DFT results

formula & space group & system & measured & functional & remark & result \\
\hline
Al2AgCuCl8 & P-4 & - & - & DFT (PBEsol) & - & E$_{f}$ -1.21 eV atom⁻¹ \\
rock-salt rubidium chloride & - & - & band gap 8.5 eV & GW (G0W0 from LDA) & - & computed band-gap energy 7.71 eV \\
Fe$_{3}$Se$_{4}$ (triiron tetraselenide) & C2/m & - & saturation moment per atom 0.0986 μB (ordered NiAs type) & DFT (PBE) & - & net magnetization 0.48 Bohr magnetons per atom \\
body-centered cubic zirconium & - & - & a = 3.61 Å (β, bcc, high-temperature phase), density 6.45 g/cm³ (β, high-temperature phase, first solid formed on freezing) & r2SCAN meta-GGA & - & lattice parameter a 3.580 Å; density ρ 6.605 g/cm³; average nearest-neighbor distance ⟨d$_{NN}$⟩ 3.100 Å; shortest distance between zirconium and a neighbouring atom 3.100 Å \\
Nb$_{2}$O$_{5}$ (diniobium pentoxide) & P2/m & - & band gap 3.1 eV (monoclinic, powder, diffuse reflectance spectroscopy) & DFT-LDA & - & computed band-gap energy 1.59 eV \\
Au4NBr & P-43m & - & - & DFT-LDA & - & effective mass of electrons 0.48 m₀ \\
WMoS$_{4}$ & P-6m2 & (0001) biaxial strain, ε = -1% & - & PBE+D3(BJ) & - & lattice parameter a 3.119 Å; c 12.14 Å; density ρ 6.626 g/cm³; average nearest-neighbor distance ⟨d$_{NN}$⟩ 2.397 Å; distance from tungsten to the closest atom in its first coordination shell 2.401 Å; longest W–neighbour distance in the first coordination sphere 2.401 Å \\
SnSi2O6 & C2 & - & - & rigid-ion Morse (force field) & - & bulk modulus B$_{0}$ 22 GPa \\
Sc$_{3}$AlN$_{4}$ & R-3m & - & - & r2SCAN meta-GGA & - & computed lowest direct bandgap 1.909 eV \\
Ru3PtPdNi & Pmm2 & +2% biaxial strain in the (001) plane & - & DFT (PBE) & - & DOS near E$_{F}$ (about ±0.2 eV) 1.571 states/eV per atom; energy relative to the unstrained structure 13.05 meV/atom; mean biaxial stress (tension positive) 7.512 GPa \\
Sn$_{2}$SSe$_{2}$Te & P3m1 & using the Mo$_{2}$SSe$_{2}$Te cell parameters & - & r2SCAN+rVV10 & - & DOS near E$_{F}$ (about ±0.2 eV) 0.458 states/eV per atom \\
VWO$_{5}$ & I4mm & - & - & SevenNet-l3i5 (machine-learned potential) & - & volume 17.6 A^3/atom \\
Se (elemental selenium) & P3$_{1}$21 & - & volume 27.26 Å³/atom (diffraction) & PET-MAD-S 1.6+D3(BJ) (machine-learned potential) & doubtful: it relaxed to a cell whose proportions differ from the given one's by over 8% & volume 27.6 A^3/atom \\
HfZrSe$_{4}$ & - & free-standing 2D crystal & - & r2SCAN meta-GGA & doubtful & effective mass of electrons 0.33 m₀ \\
Al3SbAs2 & P3m1 & - & - & PET-OMat-S+D3(BJ) (machine-learned potential) & - & lowest zone-center optical phonon frequency (negative if imaginary) 49.70 1/cm \\
In & Im-3m & - & - & DFT (PBEsol) & - & DOS near E$_{F}$ (about ±0.2 eV) 0.472 states/eV per atom; single-crystal elastic constant C11 42.11 GPa; single-crystal elastic constant C12 44.89 GPa; single-crystal elastic constant C44 10.53 GPa \\
Ge$_{2}$Si & I-4m2 & (001) biaxial strain, ε = +2% & - & DFT-LDA & doubtful: the gap is so narrow that the bands may be crossed or inverted & computed lowest direct bandgap 0.096 eV \\
Y2GeSiO7 & C2/m & -1% uniaxial strain along [100] & - & DFT (PBEsol) & - & energy relative to the unstrained structure 0.470 meV/atom; uniaxial normal stress (compression negative) -1.049 GPa \\
TiSn$_{2}$S$_{6}$ & P-3m1 & - & - & MACE-MPA-0 (machine-learned potential) & doubtful: it includes the strain energy of another functional's geometry & E$_{f}$ -0.64 eV atom⁻¹ \\
Mg$_{7}$ZnO$_{8}$ & P2/m & shear strain of +3.6% between the [100] and [010] directions & - & r2SCAN meta-GGA & - & computed lowest direct bandgap 4.626 eV \\
Hf$_{2}$Si$_{2}$PI & P4mm & uniaxial ε_[001] = +2%, ε$_{⊥}$ = 0 & - & DFT (PBEsol) & - & computed band-gap energy 0.00 eV \\
LiFe6SnGe3 & R3m & -0.8% biaxial strain in the (0001) plane & - & MS2 & - & computed band-gap energy 0.00 eV \\
CaC2-type strontium acetylide & - & uniaxial ε_[001] = +3%, ε$_{⊥}$ = 0 & - & DFT (PBEsol) & - & energy relative to the unstrained structure 8.345 meV/atom; uniaxial normal stress (compression negative) 4.707 GPa \\
TaVO$_{5}$ & Cmcm & - & - & r2SCAN meta-GGA & doubtful & orientationally averaged effective hole mass (harmonic average) 2.437 m₀ \\